Computed values

* CuAu-ordered copper indium sulfide (No. 115): PBEsol volume per atom 20.8 Å³/atom; vs measured: CuInS2 (I-42d): volume = 21.20 Å³/atom (diffraction)
* Na2KPOS3 (No. 8), +4.5% biaxial strain in the (001) plane, other dimensions held: r²SCAN ΔE vs. the undeformed cell 15.03 meV per atom, average in-plane normal stress (+ tensile, − compressive) 2.152 GPa
* SrNiZn2 (R3m), on the lattice of SrNiCu2: HSE06 electronic density of states near the Fermi level (within about 0.2 eV) 0.410 states/eV per atom, ⟨vF⟩ 7.123 10⁵ m/s
* V2LaBaO5 (No. 123): PBEsol+SOC net magnetization 0.38 Bohr magnetons per atom
* Ta4Nb3HfGe4 (No. 38): MACE-MPA-0 (machine-learned potential) formation energy -0.39 eV per atom
* Zn2Mg2SSe3 (No. 156), -2% uniaxial strain along [11-20]: HSE06 calculated electronic band gap 2.63 eV
* AgCuCo2O4 (P-6m2): PET-OMat-S (machine-learned potential) Hill-averaged shear modulus GH 55.23 GPa, isotropic Young's modulus in the Voigt–Reuss–Hill (VRH) scheme 148.4 GPa, elastic stiffness c11 251.7 GPa, elastic stiffness c12 76.90 GPa, elastic stiffness c13 95.80 GPa, elastic stiffness c33 432.4 GPa
* SnCd3Se4 (No. 121), +2% uniaxial strain along [100]: HSEsol calculated smallest valence-to-conduction band gap at the same k-point 2.057 eV, ΔE vs. the undeformed cell 0.704 meV per atom, σ (uniaxial, tension positive) 0.389 GPa
* Au4Se4Br3Cl (No. 1): r²SCAN volume per atom 28.8 Å³/atom
* beta-cristobalite silicon dioxide (No. 122), +2% uniaxial strain along [110]: r2SCAN+rVV10 ΔE vs. the undeformed cell 0.283 meV per atom, σ (uniaxial, tension positive) 0.990 GPa
* Zn2Ge (Fm-3m): HSE06 wavenumber of the lowest-lying optical phonon at the Brillouin zone centre (negative if imaginary) 131.7 cm-1
* Zr3MgO (No. 221): MS-PBEl formation energy -1.00 eV per atom
* Al3CoAg2 (No. 123), on the lattice of Ir2CoAl3: r²SCAN average nearest-neighbor distance 2.521 Å, average nearest-neighbor distance at the 14-coordinate Ag site 2.765 Å
* CaCs2Se2 (No. 72): PET-OMAD-S (machine-learned potential) Hill-averaged shear modulus GH 5.48 GPa, isotropic Young's modulus in the Voigt–Reuss–Hill (VRH) scheme 14.85 GPa, Poisson's ratio νH in the Hill approximation 0.355, vL (polycrystal) 2.529 km/s, polycrystalline transverse sound velocity 1.201 km/s, Debye temperature from elastic constants 117.1 K
* MgCaSrTeO6 (No. 8): LDA (remark: doubtful) hole effective mass (harmonic mean over directions) 1.803 m_e
* TiGe (No. 123): OFR2 electronic density of states near the Fermi level (within about 0.2 eV) 0.541 states/eV per atom, ⟨vF⟩ 3.924 10⁵ m/s